DFT results

crystal; space group; case; observed; theory; vacuum work function [eV]
TiSb2; I4/mcm; (312) surface; -; DFT-r2SCAN; 4.5
VAl; #123; (2 0 1) slab; -; DFT-r2SCAN; 4.2
GdPb; #123; (2 1 1) slab; -; DFT-r2SCAN; 3.2
YAgIn2; #63; (1 7 0) slab; -; DFT-r2SCAN; 4.0
Pt; -; (1 1 0) slab; work function 5.4 eV ((110) face); DFT-r2SCAN; 5.5
Hf2Zn3; Cmcm; (151) surface; -; DFT-r2SCAN; 4.0
SrAg2Bi2; #129; (0 0 1) slab; -; DFT-PBEsol; 4.5
HfMoGe; #62; (0 0 1) slab; -; r2SCAN+rVV10; 4.4
Ni5ZnAl2; Pbam; (010) surface, no spin; -; r2SCAN+rVV10; 4.5
InSnTe2; #166; (21-34) slab; -; r2SCAN+rVV10; 4.4
ZrNbSi; #139; (1 1 0) slab; -; DFT-PBEsol; 4.1
β-Nb2C; -; (20-21) slab; -; DFT-r2SCAN; 3.4
Ti6VIr5; #65; (1 3 2) slab; -; DFT-r2SCAN; 4.5
Co3Al2B2; #10; (1 0 1) slab; -; DFT-r2SCAN; 4.8
LiGeSbTe3; #44; (0 1 0) slab; -; DFT-r2SCAN; 4.7
ErNi4As2; P42/mnm; (201) surface, no spin; -; DFT-r2SCAN; 4.2
CeU3O8; #65; (0 2 1) slab; -; DFT-r2SCAN; 3.7
Ti6ON; #163; (2-1-14) slab; -; DFT-r2SCAN; 3.4
L12 ScAl3; #221; (1 1 0) slab; -; DFT-r2SCAN; 4.0
YAu; Cmcm; (110) surface; -; DFT-r2SCAN; 3.8
V5SiB2 T2 phase; -; (1 0 2) slab; -; DFT-r2SCAN; 4.3
1T'-TaTe2; C2/m; (20-1) surface; -; r2SCAN+D4; 4.9
ZrTi2N; #194; (10-13) slab; -; DFT-r2SCAN; 3.9
Ti2GaGe3; #38; (1 1 0) slab; -; DFT-r2SCAN; 4.3